DFT results

crystal, space group, case, theory, remark, result, measured
InGaPAs, Cm, "(010) surface, 8.3 Å film", PW91, -, ionization potential (IP) 5.05 eV, -
Nb1 O4 V1, "Imm2, No. 44", "point defect N(O) (next to 1 Nb and 1 V), 25% N doping", PBE, -, N(E) within ~0.4 eV of EF 0.267 states/eV per atom; spin polarisation near the Fermi level 85.12 %; total spin moment per cell 1 μ_B; maximum local spin moment 1.021 μ_B, -
Bi3SbSeTe5, Cm, -, PET-OMAD-S (machine-learned potential), -, Voigt–Reuss–Hill shear modulus 15.68 GPa; Young's modulus E in the Hill approximation 39.97 GPa, -
α-plumbous fluoride(010) surface, "Pnma, No. 62", 5.8 Å thin film, LDA, doubtful: it includes the strain energy of another functional's geometry, surface energy γ 0.47 J/m^2, -
GeSi2N4, P21/m, "(010) surface, 4.4 Å film", PBEsol, -, surface energy γ 2.75 J/m^2, -
Cd3SeS2, Imm2, "(100) surface, 6.3 Å film", r²SCAN+D3(BJ), doubtful: it includes the strain energy of another functional's geometry, surface energy γ 0.57 J/m^2, -
Hf3 S4 Se2, "Cm, No. 8", -, vdW-DF-cx, doubtful, average electron effective mass 0.51 m0, -
Ni1 Pd1 Si2(001) surface, "P2_1/m, No. 11", 5.9 Å thin film, PBE, -, average nearest-neighbour interatomic distance 2.324 Å; z_max − z_min of the slab's atomic positions 4.742 Å; minimum distance between any two atoms 2.282 Å, -
clinoenstatite-type magnesium metagermanate(001) surface, -, 5.1 Å thin film, PBE+D3(BJ), -, calculated energy band gap 2.60 eV, "bulk MgGeO3 (Pbca): optical gap 5.68 eV (polycrystal, 295 K, diffuse reflectance)"
Bi2 In2 Ni3(001) surface, "C2/m, No. 12", 15.4 Å thin film, PBEsol, -, surface energy γ 0.87 J/m^2, -
In5AlAs6, P1, "Pb substituting for In (site 2 of 5), 1 in 10", mBJ, -, calculated gap between the highest occupied and lowest unoccupied levels 0.000 eV, -
B1 Ga5 P6, "P3m1, No. 156", -, r²SCAN, -, calculated largest eigenvalue gap in the neighborhood of the Fermi level 0.741 eV; calculated gap between the highest occupied and lowest unoccupied levels 0.741 eV, -
InGaTe2, R-3m, -, PBEsol, -, a-axis length 4.244 Å; unit-cell parameter c 20.68 Å, -
Cs3VCr2F12, Amm2, -, PBE, -, net spin moment 0.44 Bohr magnetons per atom, -
fcc metallic silver(110) surface, -, 11.7 Å thin film, PBE, -, average nearest-neighbour interatomic distance 2.882 Å; z_max − z_min of the slab's atomic positions 10.12 Å; minimum distance between any two atoms 2.868 Å, -
Ge1 S2 Sb2 Te2, "R3m, No. 160", "2D sheet, 2 ML", r²SCAN+rVV10, "doubtful: the k-points may have missed a band edge, or a crossing of bands", ionization potential (IP) 3.77 eV, -
rutile vanadium(IV) oxide(100) surface, -, 11.3 Å thin film, RPBE, -, vacuum work function 5.54 eV, VO2 (P21/c): work function 4.81 eV
C1 Ga2 S1, "P3m1, No. 156", "point defect V(Ga)^0 (4-fold site), biaxial ε∥ = +2%, (0001) plane in the ordered lattice's basis, cell size 36 atoms, μi at pure-element values", PBE, doubtful, formation enthalpy 2.92 eV, -
antifluorite dimagnesium stannide(111) surface, "Fm-3m, No. 225", 11.8 Å thin film, PBE, -, ionization potential (IP) 3.39 eV, -
InGaAl2N4, Pm, -, PET-OMAD-S (machine-learned potential), -, average volume per atom 11.9 A^3/atom, -
Al1 Ga1 N1 P1, "R3m, No. 160", -, PBEsol, -, N(E) within ~0.4 eV of EF 0.166 states/eV per atom, -
Ru2 Si1 Zn1(110) surface, "P4/mmm, No. 123", 4.1 Å thin film, PBEsol, -, vacuum work function 4.78 eV, -
NiAs-type chromium(II) telluride(11-20) surface, -, 8.1 Å thin film, HSE03, -, net spin moment 2.00 Bohr magnetons per atom, -
In2 O7 Si1 Sn1, "Cm, No. 8", -, LDA, -, average electron effective mass 0.28 m0, -
NbMo2S3Se3, Cm, -, PBE+D3(BJ), -, a-axis length 12.16 Å; lattice parameter b 3.276 Å; unit-cell parameter c 9.818 Å; crystallographic density Dx 6.118 g cm⁻³; average nearest-neighbour interatomic distance 2.448 Å; angle β between the conventional lattice vectors a and c 120.9 °, -
Au1 Pd2(001) surface, "Cmcm, No. 63", 5.9 Å thin film, revPBE, doubtful: it includes the strain energy of another functional's geometry, surface energy γ 1.22 J/m^2, -
C2 W1 Zr1(11-20) surface, "P-6m2, No. 187", 7.7 Å thin film, r²SCAN, -, vacuum work function 3.81 eV, -
C6 Ge5 Si1, "P31m, No. 157", -, PBEsol, -, mean electronic dielectric constant ε∞ 7.875; static refractive index n(0) averaged over directions 2.806; birefringence Δn (ne − no) 0.058, -
Cd3 S4 Zn1, "P-43m, No. 215", "point defect V(Zn)^0, 32-atom supercell, elemental reference states", PBEsol, -, formation enthalpy 4.25 eV, -
AlSb (aluminium antimonide), "F-43m, No. 216", -, PBE, -, average volume per atom 30.1 A^3/atom, volume 28.86 Å³/atom (diffraction)
In1 N2 Y1(110) surface, "P4/mmm, No. 123", 9.6 Å thin film, PBE, -, average nearest-neighbour interatomic distance 2.338 Å; z_max − z_min of the slab's atomic positions 7.228 Å; minimum distance between any two atoms 2.303 Å, -
ZnSe (zinc monoselenide), -, "(10-10) surface slab, about 10 Å thick, with oxygen in place of the outermost selenium", HSE06, -, calculated energy band gap 2.16 eV, -